With BEEF-vdW, we obtain for a (001) slab of ordered Ba$_{0.5}$Sr$_{0.5}$ (~10 Å thick) a density of states within about 0.2 eV of the Fermi level of 1.431 states/eV per atom.
With PBEsol, we obtain for the (110) face of Si$_2$CGe (space group Fmm2) (4.9 Å thick) a surface energy of 1.23 J/m2.
Calculations on the (11-20) face of Mn$_3$Co$_3$Si$_2$ (space group R3m) (7.9 Å thick) with PBEsol (remark: doubtful: the cells may be in different spin or electronic states, so their differences needn't come from the stated change) yield a work function of 4.86 eV.
With LDA, we obtain for Ni$_2$CuIn$_2$ (space group P-3m1) (remark: doubtful: it includes the strain energy of another functional's geometry) a formation energy of -0.08 eV/atom.
Calculations on I-site Br (Br$_{\mathrm{I}}$) (5-fold site) in Li$_2$MgI$_4$ (space group Cmmm) (1 out of 16) with HSE06 yield a lattice constant a of 8.482 Å, a lattice constant b of 12.00 Å, a lattice constant c of 4.185 Å, a mean distance from the doped site to its 5 nearest neighbours of 2.829 Å and a change in volume per atom of -1.388 %.
Calculations on ScIn$_3$Ga$_4$O$_{12}$ (space group C2/m) with HSE06 yield a calculated band gap of 3.65 eV.
Calculations on the (100) face of Cu$_3$SbTe$_4$ (space group I-42m) (15.1 Å thick) with SOGGA (remark: doubtful: it includes the strain energy of another functional's geometry) yield a surface energy of 0.55 J/m2.
With PET-MAD-S 1.6 (machine-learned potential), we obtain for Hf$_3$ZrC$_2$Sn$_2$ (space group P3m1) a lowest optical phonon at the zone centre (negative if imaginary) of 55.15 cm⁻¹.
With r2SCAN+SOC, we obtain for neutral antisite vanadium on the Cu sublattice in VCuGa$_2$ (space group P4/mmm) (32-atom host supercell) a density of states within about 0.4 eV of the Fermi level of 0.392 states/eV per atom.
With r²SCAN, we obtain for a neutral vacancy on the bromine sublattice (V_Br) in Tl2PtCl5Br (space group I4mm, tetragonal) (36-atom supercell) a net spin moment of the cell of 1 μB and a largest spin moment on one atom of 0.476 μB.
In the lab, GdCrO4 (I41/amd) shows an ordered moment of 6.8 μB (for Gd, 2 K, neutron powder diffraction). Calculations on GdCrO$_4$ zircon with HSE06 yield a largest spin moment on one atom of 6.950 μB.
With r2SCAN+D3(BJ), we obtain for Ga$_4$GeSiO$_{10}$ (space group P-1) a calculated widest gap near the Fermi level of 3.672 eV and a calculated gap between filled and empty levels of 3.672 eV.
Calculations on Sc$_3$TiNi$_2$Pd$_2$ (space group F222) with PET-OMat-S (machine-learned potential) yield a volume of 16.6 Å³/atom.
With PBEsol, we obtain for SrIn$_6$Ga$_2$ (space group P4/mmm) a density of states within about 0.4 eV of the Fermi level of 0.425 states/eV per atom.
With r2SCAN+rVV10, we obtain for Pt-site Bi (Bi$_{\mathrm{Pt}}$) (next to 1 S, 2 Se and 3 Te) in Pt$_2$S$_2$SeTe (space group Cm) (1 out of 12) a substitution energy of 1.53 eV.
With LDA, we obtain for a neutral vacancy on the P sublattice (V$_{\mathrm{P}}$) (next to 2 Al and 2 Ga) in GaAl$_2$P$_2$As (space group Cm) (36-atom host supercell) (remark: doubtful) a net spin moment of the cell of 0.001 μB and a largest spin moment on one atom of 0.000 μB.
Calculations on the (101) surface of Pb2SeTe (space group P4/nmm) (8.4 Å film) with r2SCAN+rVV10 yield an ionization energy of 4.57 eV.
With MACE-MPA-0 (machine-learned potential), we obtain for Ta$_3$MoN$_4$ (space group P2/m) a lowest optical phonon at the zone centre (negative if imaginary) of 49.34 cm⁻¹.
With rVV10, we obtain for Sc substituting for Zr in Zr2Sn2PtS10 (space group P-3m1) (1 in 6) a substitution energy of 0.30 eV.
With r²SCAN, we obtain for the (001) surface of Sc2Zr2N3 (space group C2/m) (10.9 Å film) a calculated band gap of 0.00 eV.
Calculations on the (001) face of B1 PuSb (15.3 Å thick) with optB86b-vdW yield a net magnetic moment of 2.51 μB/atom.
Experimentally, bulk Rb2Te (phase not stated) has a band gap of 3.3 eV. Calculations on the (010) face of alpha-Rb$_2$Te (space group Pnma) (5.5 Å thick) with vdW-DF3-opt2 yield a calculated band gap of 1.20 eV.
Experiment gives CaTi2O4 (Cmcm) a volume of 10.87 Å³/atom (diffraction). With GFN1-xTB (tight binding), we obtain for CaTi$_2$O$_4$ (space group Cmcm) a volume of 7.5 Å³/atom.
With r²SCAN, we obtain for Sr$_6$RhGa$_2$ (space group P-62m) a lattice constant a of 8.927 Å, a lattice constant c of 4.453 Å, a density of 4.150 g/cm³, a mean distance to the nearest neighbour of 3.310 Å and a shortest distance between two atoms of 3.099 Å.
With HSE06, we obtain for Fe-site Ru (Ru$_{\mathrm{Fe}}$) in FeAl$_2$ (space group P4/mmm) (1 out of 8) a density of states within about 0.4 eV of the Fermi level of 0.284 states/eV per atom, a spin polarisation near the Fermi level of -7.07 %, a net spin moment of the cell of 14.28 μB and a largest spin moment on one atom of 2.538 μB.
With r²SCAN, we obtain for a neutral vacancy on the Se sublattice (V$_{\mathrm{Se}}$) (site 4 of 5) in ordered Cd$_{0.4}$Zn$_{0.6}$Se (space group R3m) (40-atom simulation cell, with respect to the elemental phases) a formation energy of 2.68 eV.
Calculations on the (11-20) face of CaAg$_2$Ga (space group R-3m) (11.3 Å thick) with HSE06 yield a density of states within about 0.2 eV of the Fermi level of 0.468 states/eV per atom.
With r²SCAN, we obtain for Pt$_5$Al (space group Cmmm) a density of states within about 0.4 eV of the Fermi level of 0.684 states/eV per atom.
Calculations on N-site Se (Se$_{\mathrm{N}}$) in CN (space group Pnnm) (1 out of 32) with PBEsol+SOC yield a net spin moment of the cell of 1 μB, a largest spin moment on one atom of 0.351 μB and a largest orbital moment on one atom, in size of 0.001 μB.
Calculations on a neutral Hf-on-Al antisite in HfFe4Al (space group F-43m) (24-atom cell, from the pure elements) with SevenNet-l3i5 (machine-learned potential) yield a formation energy of -0.33 eV.
With LDA, we obtain for a neutral Si-on-Sn antisite in Zr5Sn3Si (space group P63/mcm) (36-atom cell) a density of states within about 0.4 eV of the Fermi level of 0.604 states/eV per atom.
Calculations on a neutral Pd-on-As antisite in Pd2CuAs (space group Fm-3m) (32-atom cell, from the pure elements) with HSE06 (remark: doubtful: it includes the strain energy of another functional's geometry) yield a formation energy of 0.38 eV.